| Crystal | Symmetry | System | Theory | Result | experiment |
|---|---|---|---|---|---|
| Co3RuSi8 | R-3m | at p = 8 GPa | revTPSS | DOS near E_F (about ±0.4 eV) 0.321 states/eV per atom | - |
| TaPb2LaO6 | C2/m | (001) plane strained biaxially by -3% | PBEsol | maximum distance from O to its first-shell neighbors 2.005 angstrom; strain component in the direction normal to (001) 4.091 % | - |
| TaScSe2Te2 | P3m1 | under uniaxial strain of +2% in the [11-20] direction, other dimensions fixed | PBE+D3(BJ) | strain-induced change in total energy 2.248 meV atom⁻¹; uniaxial stress σ (positive in tension) 1.670 GPa | - |
| TiCl4 | P2/c | - | LDA | mean atomic volume 23 Å^3/atom | TiCl4 (P21/c): volume = 29.62 Å³/atom (150 K, diffraction) |